First-principles data

| formula | space group | system | experiment | method | remark | result |
|---|---|---|---|---|---|---|
| Pt2SnNbS8 | C2/m | - | - | r²SCAN+rVV10 | - | a-axis length 22.84 Å; lattice constant b 3.533 Å; lattice parameter c 6.281 Å |
| geikielite (TiMgO3) | - | - | a = 5.054, c = 13.898 Å (diffraction), density 3.85 g/cm³ (hexagonal, 298 K) | HSE06 | - | a-axis length 5.043 Å; lattice parameter c 13.87 Å; volumetric mass density 3.920 g/cm^3; mean nearest-neighbor separation 1.896 Å; smallest interatomic separation 1.858 Å |
| RhSb3S8 | R-3m | - | - | r²SCAN+D3(BJ) | - | a-axis length 7.232 Å; lattice parameter c 17.29 Å; volumetric mass density 4.611 g/cm^3; mean nearest-neighbor separation 2.477 Å; average distance from S to its 3 nearest neighbors 2.542 Å |
| Rh7Cr | Fm-3m | - | - | PBEsol | - | a-axis length 7.528 Å |
| PtCoMn6 | P4/mmm | - | - | PBEsol | doubtful | a-axis length 3.578 Å; lattice parameter c 7.090 Å |
| Bi2AgIrO8 | P2/m | Te dopant on a Bi site (Te_Bi), 1 in 4 | - | r2SCAN | - | a-axis length 4.642 Å; lattice constant b 6.955 Å; lattice parameter c 4.813 Å; ⟨dNN⟩ (dopant site, 6-fold coordination) 1.984 Å; volumetric strain based on volume per atom -1.994 % |
| B11 TiAu | P4/nmm | Bi substituting for Au, 6.25% Bi | - | r2SCAN | - | a-axis length 3.348 Å; lattice parameter c 6.109 Å; ⟨dNN⟩ (dopant site, 14-fold coordination) 3.071 Å; volumetric strain based on volume per atom 1.710 % |
| AgLaSrSe3 | Cmcm | - | - | r2SCAN | - | a-axis length 4.295 Å; lattice constant b 13.91 Å; lattice parameter c 11.17 Å |
| ordered In0.5Al0.5P0.5As0.5 | R3m | Sn dopant on an In site (Sn_In) (next to 4 As), 25% Sn | - | r2SCAN | - | a-axis length 4.081 Å; lattice parameter c 41.04 Å; ⟨dNN⟩ (dopant site, 4-fold coordination) 2.722 Å; volumetric strain based on volume per atom 1.681 % |
| AuPSe4 | P-1 | Te dopant on a Se site (Te_Se) (site 3 of 4), 1 in 24 | - | r²SCAN+D3(BJ) | - | a-axis length 6.038 Å; lattice constant b 7.354 Å; lattice parameter c 8.083 Å; ⟨dNN⟩ (dopant site, 2-fold coordination) 2.546 Å; volumetric strain based on volume per atom 1.199 % |
| RhRuCaC2 | I-4m2 | - | - | r2SCAN | - | a-axis length 3.721 Å; lattice parameter c 10.14 Å; volumetric mass density 6.341 g/cm^3; mean nearest-neighbor separation 2.274 Å; smallest interatomic separation 2.069 Å |
| AlGa2BAs4 | Cm | C dopant on an As site (C_As) (site 1 of 4), 1 in 36 | - | r2SCAN | - | a-axis length 12.72 Å; lattice constant b 3.807 Å; lattice parameter c 6.694 Å; ⟨dNN⟩ (dopant site, 4-fold coordination) 1.997 Å; volumetric strain based on volume per atom -1.772 % |
| Mg3N2 | Ia-3 | - | a = 9.97 Å (cI80) | r2SCAN | - | a-axis length 9.932 Å |
| Co9YLa2 | C2/m | Ir dopant on a Co site (Ir_Co) (12-fold site), 1 in 27 | - | PBEsol | - | a-axis length 8.518 Å; lattice constant b 4.914 Å; lattice parameter c 8.784 Å; ⟨dNN⟩ (dopant site, 12-fold coordination) 2.804 Å; volumetric strain based on volume per atom 1.235 % |
| Pb2Sn2Se3Te | Pmmm | Bi substituting for Sn, 1 in 8 | - | r2SCAN | - | a-axis length 4.368 Å; lattice constant b 6.222 Å; lattice parameter c 8.819 Å; ⟨dNN⟩ (dopant site, 6-fold coordination) 3.102 Å; volumetric strain based on volume per atom 0.797 % |
| ordered Ga0.4Al0.6N | Imm2 | Zn dopant on an Al site (Zn_Al) (site 2 of 2), 1 in 15 | - | r2SCAN | - | a-axis length 3.133 Å; lattice constant b 15.69 Å; lattice parameter c 4.418 Å; ⟨dNN⟩ (dopant site, 4-fold coordination) 2.000 Å; volumetric strain based on volume per atom 0.570 % |
| InTi4MgC2 | P-6m2 | Au dopant on a Mg site (Au_Mg), 1 in 4 | - | r2SCAN | - | a-axis length 3.101 Å; lattice parameter c 14.42 Å; ⟨dNN⟩ (dopant site, 12-fold coordination) 3.085 Å; volumetric strain based on volume per atom -1.771 % |
| Cu2ZnSiSe3Te | Cm | Mg substituting for Cu, 1 in 8 | - | r2SCAN | - | a-axis length 8.053 Å; lattice constant b 8.083 Å; lattice parameter c 6.916 Å; ⟨dNN⟩ (dopant site, 4-fold coordination) 2.603 Å; volumetric strain based on volume per atom 2.567 % |
| UOF4 | R3m | - | a = 13.095, c = 5.658 Å (diffraction) | PBEsol | - | a-axis length 13.33 Å; lattice parameter c 5.794 Å |
| antifluorite Mg2Si | - | Ga dopant on a Mg site (Ga_Mg), 1 in 16 | - | r2SCAN | - | a-axis length 6.310 Å; ⟨dNN⟩ (dopant site, 4-fold coordination) 2.689 Å; volumetric strain based on volume per atom -0.878 % |
| WGeSi | Fmm2 | Ni dopant on a Si site (Ni_Si) (site 2 of 3), 1 in 12 | - | r2SCAN | - | a-axis length 4.605 Å; lattice constant b 4.605 Å; lattice parameter c 24.14 Å; ⟨dNN⟩ (dopant site, 10-fold coordination) 2.636 Å; volumetric strain based on volume per atom -0.103 % |
| ZnCuNiRh | F-43m | Cd dopant on a Cu site (Cd_Cu), 1 in 8 | - | r2SCAN | - | a-axis length 5.840 Å; ⟨dNN⟩ (dopant site, 8-fold coordination) 2.612 Å; volumetric strain based on volume per atom 1.923 % |
| SnSiGe2 | P3m1 | As substituting for Ge (site 2 of 8), 1 in 24 | - | r2SCAN | - | a-axis length 4.114 Å; lattice parameter c 27.28 Å; ⟨dNN⟩ (dopant site, 4-fold coordination) 2.653 Å; volumetric strain based on volume per atom 0.372 % |
| InGeS3 | - | nanosheet | - | HSE06 | - | a-axis length 6.312 Å; out-of-plane distance between the outermost atoms 3.359 Å |